First-principles data

ScPb$_{2}$TaO$_{6}$ [Amm2, #38], -0.5% uniaxial strain along [001] | WC | theoretical bandgap energy: 2.56 eV
cubic strontium disilicide, +2.25% biaxial strain in the (001) plane | GGA-PBEsol (remark: without LO-TO splitting) | highest phonon wavenumber at q = 0 (without LO–TO splitting): 414 cm-1
Ba3CrN3 [P63/m], at 5 GPa | GGA-PBE | average volume per atom: 21.4 Å3/atom
TaMoSe$_{4}$ [P$\bar{6}$m2, #187], +1.2% biaxial strain in the (0001) plane | LDA | density of states within about 0.2 eV of the Fermi energy: 0.445 states/eV per atom | strain-induced change in total energy: 4.113 meV atom⁻¹ | average in-plane stress (σ$_{xx}$ + σ$_{yy}$)/2 (tensile > 0): 2.700 GPa
Ba$_{2}$ZrTiO$_{6}$ [P4/mmm, #123], +3% biaxial strain in the (100) plane | GGA-PBEsol | average electron effective mass: 0.63 m₀
Ti$_{2}$HgN$_{2}$ [P4mm, #99], at 10 GPa | GGA-PBEsol | density of states within about 0.2 eV of the Fermi energy: 0.410 states/eV per atom
Sn$_{2}$Si$_{4}$C$_{5}$Ge [P3m1, #156], +2.4% biaxial strain in the (10-10) plane | GGA-PBEsol | average volume per atom: 14.1 Å3/atom
InAl$_{2}$Sb$_{3}$ [P3m1, #156] | GGA-PBEsol | average electron effective mass: 0.05 m₀
TaWC$_{2}$ [P$\bar{3}$m1, #164] | GGA-PBE (remark: without LO-TO splitting) | highest phonon wavenumber at q = 0 (without LO–TO splitting): 659 cm-1
Ge$_{4}$N$_{4}$OS [Cm, #8], +1% uniaxial strain along [010] | PBE+D3 | average electron effective mass: 0.29 m₀
Pb$_{2}$HfTiO$_{6}$ [R3m, #160] | MACE-MPA-0 (machine-learned potential) | energy relative to the P4/mmm phase: -26.07 meV atom⁻¹
LiCuO [I4/mmm] | GGA-PBEsol | mass density: 4.316 g/cm3 | average nearest-neighbor distance: 1.868 Å | lattice parameter a: 8.348 Å | lattice parameter c: 3.820 Å | average distance from the Li site to its 4 nearest neighbors: 1.979 Å [experiment: a = 8.514, c = 3.809 Å (diffraction)]
ThIr2Si2 [P4/nmm], -1.5% biaxial strain in the (001) plane | r²SCAN | average in-plane stress (σ$_{xx}$ + σ$_{yy}$)/2 (tensile > 0): -4.684 GPa
Ti$_{7}$V [P$\bar{6}$m2, #187], +1% biaxial strain in the (0001) plane | MEAM (force field) | average volume per atom: 17.3 Å3/atom
RuPb2TaO6 [Fm-3m] | GGA-PBE | net spin moment: 0.10 μ_B/atom
FeClI, free-standing 2D crystal | GGA-PBEsol | density of states within about 0.2 eV of the Fermi energy: 0.904 states/eV per atom | spin polarisation in the vicinity of the Fermi level: -91.20 % | highest spin magnetic moment among all atomic sites: 3.410 μB
Rb4PtPdF12 [R-3m] | PET-OMat-S (machine-learned potential) | average volume per atom: 18.9 Å3/atom
Ge$_{2}$SiN$_{4}$ [Cc, #9] | B3LYP | theoretical bandgap energy: 4.36 eV
BaBi$_{2}$Pb [P4/mmm, #123] | WC (remark: doubtful) | ⟨v$_{F}$⟩: 6.023 10⁵ m/s
Cd$_{2}$SSe [P4/mmm, #123], at 8 GPa | GGA-PBE | density of states within about 0.2 eV of the Fermi energy: 0.077 states/eV per atom
rubidium fluoride [P6$_{3}$/mmc, #194] | GGA-PBE | average volume per atom: 28.5 Å3/atom [experiment: RbF (Fm-3m): volume 22.43 Å³/atom (diffraction)]
Ga$_{4}$AlBP$_{6}$ [Cm, #8] | MACE-MPA-0 (machine-learned potential) | lowest ω$_{opt}$(Γ) (< 0 if imaginary): 77.94 cm-1
Zn3S2Te [I-4m2], -4.5% biaxial strain in the (001) plane | r²SCAN | strain-induced change in total energy: 26.75 meV atom⁻¹ | average in-plane stress (σ$_{xx}$ + σ$_{yy}$)/2 (tensile > 0): -4.484 GPa
Pt4GeSi [P-6m2] | r²SCAN | density of states within about 0.2 eV of the Fermi energy: 0.425 states/eV per atom
HgZnS$_{2}$ [Cm, #8], +1.5% biaxial strain in the (010) plane | Stillinger-Weber (force field) | average volume per atom: 22.7 Å3/atom
MoTe2, sheet | GGA-PBEsol | conduction band minimum below the vacuum level: 3.71 eV
KCo4BiO7 [Cmc21] | PBE+U | average volume per atom: 13.8 Å3/atom
Hg$_{6}$S$_{5}$Se [P$\bar{3}$m1, #164] | GGA-PBE (remark: doubtful) | density of states within about 0.4 eV of the Fermi energy: 0.312 states/eV per atom
Ga$_{3}$V$_{3}$N$_{8}$ [P$\bar{6}$, #174], +1.6% uniaxial strain along [11-20] | r²SCAN | average volume per atom: 12.9 Å3/atom
zinc blende SiGe | GGA-PBE | G$_{VRH}$: 55.32 GPa | E$_{VRH}$: 133.1 GPa | energy relative to the P63mc phase: -10.23 meV atom⁻¹
PbBrI [R3m], -1.2% biaxial strain in the (0001) plane | rev-vdW-DF2 | lattice parameter a: 4.442 Å | lattice parameter c: 20.33 Å | mass density: 5.935 g/cm3 | average nearest-neighbor distance: 3.118 Å | distance from bromine to the closest atom in its first coordination shell: 3.062 Å | largest Br–ligand distance in the first coordination shell: 3.062 Å
rock salt yttrium monophosphide | GGA-PBE | Voigt-Reuss-Hill Poisson ratio ν$_{VRH}$: 0.218 | longitudinal sound velocity v$_{l}$ (polycrystalline): 6.160 km/s | transverse wave speed c$_{T}$ in a polycrystalline solid: 3.699 km/s | Debye temperature from elastic constants: 429.9 K